DFT results

Q: What does r2SCAN+SOC give for the (100) surface plane of Cu2PdSc2 in I4/mmm (9.9 Å thin film)?
A: The density of states within about 0.2 eV of the Fermi level is 0.494 states/eV per atom.

Task: estimate the vdW-DF2 result for NiBaGe in Pnma.
Answer: volume 27.5 Å³ per atom
Experiment gives it a volume of 25.03 Å³/atom (293 K, diffraction).